First-principles data

| crystal | space group | method | volume [Å³ per atom] | measured |
|---|---|---|---|---|
| ZrGe<sub>2</sub> | Cmcm | r²SCAN | 18.3 | volume 17.78 Å³/atom (diffraction) |